First-principles data

* CrCuTe2 [R-3m, no. 166], at 4 GPa: HSE06 largest local spin magnetic moment μ_spin 3.269 μB
* cesium hexafluoromanganate(IV) [P-3m1, no. 164], +2% biaxial strain in the (0001) plane, other dimensions held: LDA largest local spin magnetic moment μ_spin 2.638 μB, strain energy 2.582 meV per atom, average in-plane stress (tensile positive) 1.731 GPa
* manganese(II) nitride [I4/mmm, no. 139]: HSE06 (remark: not the ground state) largest local spin magnetic moment μ_spin 3.395 μB; vs expt.: ordered moment = 3.4 μB (for Mn, 11 K, neutron powder diffraction)
* MnLiPO5 [P-1, no. 2]: r²SCAN largest local spin magnetic moment μ_spin 2.646 μB
* manganese(III) fluoride [C2/c, no. 15], spins 90° spiral: WC largest local spin magnetic moment μ_spin 3.549 μB, energy difference ΔE with respect to the FM-initialised solution 79.16 meV per Mn atom; vs expt.: MnF3 (monoclinic, C2/c): ordered moment = 4 μB (for Mn, neutron diffraction)
* CoUBa2O6 [Fm-3m, no. 225]: PBEsol+SOC largest local spin magnetic moment μ_spin 2.458 μB, maximum absolute m_orb over all atomic sites 0.261 μB
* HgFeO [C2/m, no. 12], spins alternating (010) planes: r²SCAN largest local spin magnetic moment μ_spin 3.424 μB
* PtSnVSe6 [Cm, no. 8], spins alternating (110) planes: HSE06+D3(BJ) largest local spin magnetic moment μ_spin 1.835 μB
* MnGe4Te5 [I4, no. 79]: PBEsol+U+SOC (remark: not the ground state) largest local spin magnetic moment μ_spin 4.482 μB, maximum absolute m_orb over all atomic sites 0.018 μB
* VMoW2Te8 [P3m1, no. 156]: rev-vdW-DF2 largest local spin magnetic moment μ_spin 0.756 μB
* Rb2MnI6 [Fm-3m], on the lattice of K2MnI6: MS1 largest local spin magnetic moment μ_spin 3.339 μB
* barium vanadium sulfide [Pm-3m, no. 221], at 6 GPa: PBEsol (remark: doubtful) largest local spin magnetic moment μ_spin 0.272 μB
* Zr2VTaSe8 [P-1, no. 2]: HSE06 largest local spin magnetic moment μ_spin 1.911 μB
* 2H-cuprous chromite, spins up-down-up-down: PBEsol largest local spin magnetic moment μ_spin 2.808 μB, total energy with respect to the solution started from parallel spins -2.584 meV per Cr atom; vs expt.: CuCrO2 (R-3m): ordered moment = 2.8 μB (for Cr, give or take 0.2, the largest moment of an elliptical helix, at 5 K, by neutron diffraction, on a single crystal)
* rhombohedral MnLa2NiO6 [R-3, no. 148]: PBEsol+SOC largest local spin magnetic moment μ_spin 2.853 μB, maximum absolute m_orb over all atomic sites 0.124 μB; vs expt.: MnLa2NiO6 (double perovskite): ordered moment = 3 μB (ceramic, for Mn, neutron diffraction)
* GdCuO2 [R-3m]: PBEsol+U+SOC largest local spin magnetic moment μ_spin 6.803 μB, maximum absolute m_orb over all atomic sites 0.009 μB
* Fe2Bi3ScO9 [C2/m, no. 12]: HISS largest local spin magnetic moment μ_spin 4.157 μB
* Ni2AgIO6 [R3, no. 146], -2% biaxial strain in the (0001) plane: HSE06 (remark: not the ground state) largest local spin magnetic moment μ_spin 1.774 μB, strain energy 8.040 meV per atom, average in-plane stress (tensile positive) -5.633 GPa
* MnRb2CsO4 [I-42m, no. 121]: TASK largest local spin magnetic moment μ_spin 1.902 μB
* CoC4N2H4Br2 [Cmmm, no. 65]: r2SCAN+rVV10 largest local spin magnetic moment μ_spin 2.553 μB
* CoMnAsP7 [Cc, no. 9]: PBE largest local spin magnetic moment μ_spin 0.000 μB
* nickel(II) fluoride [Pa-3, no. 205], on the lattice of PdF2: PBEsol largest local spin magnetic moment μ_spin 1.708 μB; vs expt.: unstrained NiF2 (rutile, P42/mnm): ordered moment = 1.99 μB (powder, for Ni, neutron diffraction)
* copper(II) chloride, two-dimensional structure, -1.2% uniaxial strain in its plane, at right angles to a shortest lattice vector: r²SCAN (remark: doubtful) largest local spin magnetic moment μ_spin 0.552 μB
* BaOsF6 [R-3m], at 2.5 GPa: LDA largest local spin magnetic moment μ_spin 1.530 μB
* cubic VSrO3: LDA (remark: doubtful) largest local spin magnetic moment μ_spin 0.181 μB
* Mn2Na2NiO6 [R3, no. 146]: r²SCAN largest local spin magnetic moment μ_spin 2.831 μB
* bismuth chromite [R3c, no. 161]: LAK (remark: not the ground state) largest local spin magnetic moment μ_spin 2.839 μB; vs expt.: BiCrO3 (C2/c): ordered moment = 2.55 μB (for Cr, by neutron diffraction)
* SnCuGeO5 [C2/c, no. 15]: HSE06 largest local spin magnetic moment μ_spin 0.736 μB
* MnBiO4 [I41/amd], spins up-up-down-down: TASK largest local spin magnetic moment μ_spin 2.088 μB
* FeRuBi2O6 [C2/m, no. 12]: HSE06 largest local spin magnetic moment μ_spin 4.109 μB
* SnPu3 [P4mm, no. 99], +1% biaxial strain in the (100) plane: PBEsol (remark: doubtful: the result may have an error that comes from the set-up or the analysis) largest local spin magnetic moment μ_spin 5.041 μB
* PuNaCO5 [P63/mmc, no. 194]: PBE0 largest local spin magnetic moment μ_spin 2.430 μB